compound; space group; case; method; remark; calculated minimum direct band gap [eV]; experimental value
ordered W0.5Mo0.5S2; -; 2D slab, both in-plane lattice constants changed by -0.5%; PBE0@PBE; -; 3.058; -
CdPbSe2; No. 156; cell parameters taken from PbCdS2; HSE06@PBE; -; 1.729; -
2H-SiC; P63mc; -1% biaxial strain in the (0001) plane; GW (G0W0@PBE); -; 5.129; unstrained SiC (3C, F-43m): smallest direct gap 5.8 eV (X5v-X1c critical point transition, assigned with band calculation, reflectivity)
TiCuKN2; No. 115; +0.5% (001) biaxial strain; PBE0; -; 3.072; -
CdMg2O3; No. 71; -1.5% (001) biaxial strain; GGA-PBE; -; 2.678; -
α-Si3N4; P31c; -; PBE+D2; -; 4.728; optical gap 5.6 eV (powder, diffuse reflectance edge)
AlGa2ScO6; No. 146; -2.4% axial strain in the [0001] direction; GGA-PBEsol; -; 4.063; -
NbTaLi2O6; No. 146; +1.2% (0001) biaxial strain; PBE0@PBE; -; 6.734; -
Mg3SeTe2; Imm2; +0.75% biaxial strain in the (010) plane; HSE06@PBE; -; 2.973; -
PtSSe; -; 2D slab; revTPSS; -; 1.770; -
Ag4NaBr5; No. 12; +2.4% (001) biaxial strain; WC; doubtful: it relaxed to a cell whose proportions differ from the given one's by over 8%; 1.205; -
HfO2; Pca21; -0.75% biaxial strain in the (001) plane; HSE; -; 6.222; unstrained HfO2 (monoclinic, P21/c): smallest direct gap 5.61 eV (powder, 300 K, diffuse reflectance)
Ti2N2O; No. 36; [100] axis strained by -4.5%, remaining dimensions unchanged; r²SCAN; -; 2.652; -
SiO2; No. 46; -; LDA; -; 5.944; SiO2 (P42/mnm): optical gap 8.75 eV (single crystal, 290 K, optical absorption threshold)
Ti2O3; R-3m; -; B3PW91; doubtful: the step to a band edge, which was taken from another method's bands, may not hold here; 2.437; -
ordered MoTe1.75S0.25; No. 8; -1.5% (001) biaxial strain; HSE06@PBE; -; 1.219; -
TiHfS2Se2; -; 2D slab; HSE; doubtful: the step to a band edge, which was taken from another method's bands, may not hold here; 0.638; -
Al2Ga3ScN6; No. 156; at 8 gigapascals; HSE03; -; 3.807; -
ordered Sn0.2Si0.8C; No. 156; -; GW (G0W0@PBE); -; 3.224; -
CuPt-ordered In0.5Ga0.5As; No. 160; -; r²SCAN; doubtful: the gap is so narrow that the bands may be crossed or inverted; 0.125; In0.5Ga0.5As (alloy, F-43m): band gap 0.75 eV
CuNa2P; No. 63; -1.2% axial strain in the [100] direction; GLLB-SC; -; 2.077; -
Cd4SSeTe2; No. 6; at 1.5 gigapascals; GGA-PBE; -; 0.391; -
Ge4SSe3; Pm; -; LDA; -; 0.911; -
ordered GaP0.5As0.5; No. 31; -; PBE0; -; 2.623; GaP0.5As0.5 (alloy, F-43m): smallest direct gap 2.04 eV (polycrystal, 1e+17 carriers per cm³, 300 K, electroreflectance)